DFT results

cubic Ta (Im-3m, No. 229) by CHGNet 0.3.0 (machine-learned potential) -> cell volume per atom 18.4 A^3/atom [measured: volume 18.01 Å³/atom (diffraction)]
PbCdSnTe3 (P3m1) by PET-OMat-S (machine-learned potential) -> cell volume per atom 32.3 A^3/atom
orthorhombic strontium bismuth sulfide Sr2Bi2S7 (Imma, No. 74), at 4 GPa by PET-OMat-S (machine-learned potential) -> cell volume per atom 25.1 A^3/atom
Sc4As3S (Cmmm) by SevenNet-l3i5 (machine-learned potential) -> cell volume per atom 20.2 A^3/atom
Cu3Pd3In2SnSb (Pm), +1% biaxial strain in the (001) plane by r2SCAN -> cell volume per atom 18.1 A^3/atom
monoclinic barium calcium copper phosphide BaCaCu8P4 (C2/m, No. 12) by MACE-MPA-0 (machine-learned potential) -> cell volume per atom 16.8 A^3/atom
tetragonal cobalt nickel germanide Co2NiGe (P4/mmm, No. 123) by MACE-MPA-0 (machine-learned potential) (remark: doubtful: it relaxed to a cell whose proportions differ from the given one's by over 8%) -> cell volume per atom 11.4 A^3/atom
Ta3Sn (Pm-3n) by MACE-MPA-0 (machine-learned potential) -> cell volume per atom 18.6 A^3/atom [measured: volume 18.36 Å³/atom (diffraction)]
orthorhombic Ni-Au compound NiAu2 (Cmcm, No. 63) by MACE-MPA-0 (machine-learned potential) -> cell volume per atom 15.7 A^3/atom
HfZrTa6Ge4 (Amm2) by r2SCAN -> cell volume per atom 17.7 A^3/atom
C20H17ClN2O4 (P1) by r2SCAN+D3(BJ) -> cell volume per atom 9.6 A^3/atom [measured: volume 10.29 Å³/atom (296 K, diffraction)]
orthorhombic Ir-Co-Rh-Al compound IrCoRhAl4 (Amm2, No. 38) by PBEsol -> cell volume per atom 14.0 A^3/atom